{"formula": "L12 Co3Ta", "sg": "Pm-3m, No. 221", "xc": "r2SCAN meta-GGA", "largest site-resolved magnetic moment [μB]": 0.84, "magnetization [T]": 0.45, "magnitude of the spin polarisation of the Fermi-level density of states [%]": 92, "E(lowest non-FM order) − E(FM) [meV per magnetic atom]": 25}
{"formula": "Tl2Cu2ZrTiTe6", "sg": "C2/m", "xc": "r2SCAN meta-GGA", "remark": "the magnetic order is undecided", "largest site-resolved magnetic moment [μB]": 0.22, "magnetization [T]": 0.00, "magnitude of the spin polarisation of the Fermi-level density of states [%]": 0.00, "E(lowest non-FM order) − E(FM) [meV per magnetic atom]": -2}
{"formula": "tetragonal Bi13LaSc26", "sg": "P4mm, No. 99", "xc": "r²SCAN+rVV10", "remark": "the magnetic order is undecided", "largest site-resolved magnetic moment [μB]": 0.56, "magnetization [T]": 0.09, "magnitude of the spin polarisation of the Fermi-level density of states [%]": 20, "E(lowest non-FM order) − E(FM) [meV per magnetic atom]": 1}
{"formula": "Ti4GaC5", "sg": "P3m1", "xc": "r2SCAN meta-GGA", "remark": "the magnetic order is undecided", "largest site-resolved magnetic moment [μB]": 0.22, "magnetization [T]": 0.06, "magnitude of the spin polarisation of the Fermi-level density of states [%]": 37, "E(lowest non-FM order) − E(FM) [meV per magnetic atom]": 0.0}
{"formula": "hexagonal Ga2Te2Y3", "sg": "P-6m2, No. 187", "xc": "r²SCAN+rVV10", "remark": "the magnetic order is undecided", "largest site-resolved magnetic moment [μB]": 0.28, "magnetization [T]": 0.00, "magnitude of the spin polarisation of the Fermi-level density of states [%]": 0.00, "E(lowest non-FM order) − E(FM) [meV per magnetic atom]": -1}
{"formula": "hexagonal CoGe2Zr6", "sg": "P-62m, No. 189", "xc": "r2SCAN meta-GGA", "largest site-resolved magnetic moment [μB]": 0.24, "magnetization [T]": 0.06, "magnitude of the spin polarisation of the Fermi-level density of states [%]": 12}
{"formula": "cubic PaSb", "sg": "Pm-3m, No. 221", "xc": "r²SCAN+rVV10", "largest site-resolved magnetic moment [μB]": 1.36, "magnetization [T]": 0.41, "magnitude of the spin polarisation of the Fermi-level density of states [%]": 87, "E(lowest non-FM order) − E(FM) [meV per magnetic atom]": 113}
{"formula": "tetragonal CoFeSb2Ta2", "sg": "P-4m2, No. 115", "xc": "r2SCAN meta-GGA", "remark": "the magnetic order is undecided", "largest site-resolved magnetic moment [μB]": 0.42, "magnetization [T]": 0.06, "magnitude of the spin polarisation of the Fermi-level density of states [%]": 17, "E(lowest non-FM order) − E(FM) [meV per magnetic atom]": 3}
{"formula": "cubic Al3B6Co20", "sg": "Fm-3m, No. 225", "xc": "r2SCAN meta-GGA", "largest site-resolved magnetic moment [μB]": 1.51, "magnetization [T]": 0.96, "magnitude of the spin polarisation of the Fermi-level density of states [%]": 41, "E(lowest non-FM order) − E(FM) [meV per magnetic atom]": 56, "measured": "ordered moment 0.6 μB (for Co, thermomagnetic measurement), saturation moment per atom 0.41 μB (Cr23C6 type)"}
{"formula": "trigonal CN2Sc6", "sg": "P-31m, No. 162", "xc": "r2SCAN meta-GGA", "largest site-resolved magnetic moment [μB]": 0.19, "magnetization [T]": 0.00, "magnitude of the spin polarisation of the Fermi-level density of states [%]": 0.00, "E(lowest non-FM order) − E(FM) [meV per magnetic atom]": -33}
{"formula": "cubic HfTi2W", "sg": "F-43m, No. 216", "xc": "r2SCAN meta-GGA", "largest site-resolved magnetic moment [μB]": 1.04, "magnetization [T]": 0.25, "magnitude of the spin polarisation of the Fermi-level density of states [%]": 28}
{"formula": "hexagonal SiTi2", "sg": "P6_222, No. 180", "xc": "r2SCAN meta-GGA", "largest site-resolved magnetic moment [μB]": 0.23, "magnetization [T]": 0.00, "magnitude of the spin polarisation of the Fermi-level density of states [%]": 2}